Calculations on Au4CuAl5 [#187] with MACE-MPA-0 (machine-learned potential) (remark: doubtful: it relaxed to a cell whose proportions differ from the given one's by over 8%) yield an elastic stiffness constant C44 of 34.10 GPa.
With GFN1-xTB (tight binding), we obtain for GeSi3 [R-3m] an elastic stiffness constant C44 of 39.15 GPa, a Poisson's ratio from the Hill-averaged bulk and shear moduli of 0.276, a calculated Vickers hardness (empirical relation) of 6.477 GPa, a longitudinal wave speed cL in a polycrystal of 6.927 km/s, a S-wave velocity of the polycrystalline material of 3.853 km/s and a Debye temperature ΘD from the average sound velocity of 452.2 K.
In experiments on HgTe (F-43m), the Poisson's ratio is 0.344 (isotropic average of measured elastic constants) and the longitudinal speed of sound is 2.76 km/s (298 K). In experiments on HgTe (zincblende, F-43m), the Debye temperature is 148 K (calorimetric, low-temperature limit). Calculations on cinnabar HgTe [#152] with optB88-vdW yield an elastic stiffness constant C44 of 15.55 GPa, a Poisson's ratio from the Hill-averaged bulk and shear moduli of 0.283, a longitudinal wave speed cL in a polycrystal of 2.155 km/s, a S-wave velocity of the polycrystalline material of 1.185 km/s and a Debye temperature ΘD from the average sound velocity of 122.5 K.
When Pd (Fm-3m) is measured, the C44 is 71.37 GPa (single crystal, 293 K, ultrasonic). With PW91, we obtain for Pd [Fm-3m] an elastic stiffness constant C44 of 60.07 GPa.